Computed values

La₃NbO₇ (Cmcm, No. 63) (uniaxial [100] strain of +1.2%) was studied in LDA, where its mh* (harmonic average over directions) equals 1.985 m_e, its E_strain equals 1.105 meV per atom and its uniaxial normal stress (compression negative) equals 2.180 GPa.
ScGaB2N4 (P-42m) (+1.6% uniaxial strain along [110]) was studied in SCAN, where its mh* (harmonic average over directions) equals 1.258 m_e, its E_strain equals 2.015 meV per atom and its uniaxial normal stress (compression negative) equals 4.710 GPa.
Within LDA (VWN), CaMg₂Bi₂ (P-3m1, No. 164) (uniaxial [0001] strain of +1.5%) is found to have a mh* (harmonic average over directions) of 0.088 m_e. Measurements on unstrained CaMg2Bi2 (P-3m1) find a hole mass of 0.46 m_e (single crystal, density-of-states mass from room-temperature Seebeck and Hall data).
Al2AsPO8 (P222) (-0.8% biaxial strain in the (100) plane) was studied in PBE+D3(BJ), where its mh* (harmonic average over directions) equals 4.517 m_e, its E_strain equals 0.933 meV per atom and its ⟨σ∥⟩ (tension positive) equals -0.904 GPa.
Within GGA-PBEsol, Rb₂GeSe₃ (C2/m, No. 12) (biaxially strained by +1.5% in the (001) plane) (remark: doubtful) is found to have a mh* (harmonic average over directions) of 1.641 m_e.
tetragonal diruthenium trisilicide (biaxially strained by +0.75% in the (001) plane) was studied in GGA-PBEsol, where its mh* (harmonic average over directions) equals 0.398 m_e, its E_strain equals 1.824 meV per atom and its ⟨σ∥⟩ (tension positive) equals 2.947 GPa. When unstrained Ru2Si3 (orthorhombic, Pbcn) is measured, the hole mass is 7.5 m_e (derived from temperature dependence of transport, Hall mobility and Seebeck).
BaCaSn2O6 (P4/mmm) was studied in r²SCAN (remark: doubtful), where its mh* (harmonic average over directions) equals 1.082 m_e.
Within r²SCAN, cubic trisilicon tetranitride (remark: doubtful) is found to have a mh* (harmonic average over directions) of 0.752 m_e.
ordered MoS₁.₅Te₀.₅ (Imm2, No. 44) (biaxially strained by +0.75% in the (010) plane) was studied in PBE+D3(BJ) (remark: doubtful), where its mh* (harmonic average over directions) equals 1.296 m_e.
Mg₄HfSnSi₂N₈ (P1, No. 1) was studied in GGA-PBE, where its mh* (harmonic average over directions) equals 2.551 m_e.
Within LDA, nantokite (copper monochloride) is found to have a mh* (harmonic average over directions) of 0.643 m_e. Experimentally, CuCl (F-43m) has a hole mass of 2 m_e (from emission band temperature shift, exciton-electron collision emission).
Within GGA-PBE, HTaO₃ (R3c, No. 161) is found to have a mh* (harmonic average over directions) of 0.841 m_e and a highest zone-center phonon frequency of the computed cell of 1266 cm-1.
Within r²SCAN, GeC₇ (P-43m, No. 215) (biaxially strained by +1% in the (001) plane) is found to have a mh* (harmonic average over directions) of 0.325 m_e, an E_strain of 3.507 meV per atom and a ⟨σ∥⟩ (tension positive) of 7.743 GPa.
Cs₂LiGaCl₆ (P4/mmm, No. 123) was studied in GGA-PBE, where its mh* (harmonic average over directions) equals 1.659 m_e.
Within GGA-PBE, antiferrodistortive strontium titanium trioxide (remark: doubtful) is found to have a mh* (harmonic average over directions) of 1.491 m_e.
BaAlGaO3Br2 (P-62c) was studied in GGA-PBEsol (remark: doubtful), where its mh* (harmonic average over directions) equals 0.751 m_e.
Ga₃PAs₂ (Cmc2₁, No. 36) (at the lattice parameters of Al₃PAs₂) was studied in GGA-PBEsol, where its mh* (harmonic average over directions) equals 0.137 m_e.
1:2 ordered perovskite barium magnesium niobium oxide (under 5 GPa pressure) was studied in WC, where its mh* (harmonic average over directions) equals 1.181 m_e.
wurtzite CdSe (P63mc) (-1.2% biaxial strain in the (0001) plane) was studied in r²SCAN, where its mh* (harmonic average over directions) equals 0.270 m_e, its E_strain equals 2.409 meV per atom and its ⟨σ∥⟩ (tension positive) equals -1.007 GPa. In the lab, unstrained CdSe (P63mc) shows a hole mass of 0.6 m_e.
GeSi2O6 (C2) (+2.4% uniaxial strain along [001], other dimensions held) was studied in LDA (remark: doubtful), where its mh* (harmonic average over directions) equals 3.557 m_e.
zinc-blende boron antimonide was studied in LDA (VWN), where its mh* (harmonic average over directions) equals 0.206 m_e.
spinel MgSc2Se4 (Fd-3m) was studied in rVV10, where its mh* (harmonic average over directions) equals 0.405 m_e.
Within r²SCAN, 2H-carborundum is found to have a mh* (harmonic average over directions) of 0.695 m_e. In the lab, SiC (6H, P63mc) shows a hole mass of 1 m_e (single overall value).
Within GGA-PBEsol, LaLuO3 (R-3c) (at 16 GPa) is found to have a mh* (harmonic average over directions) of 0.931 m_e.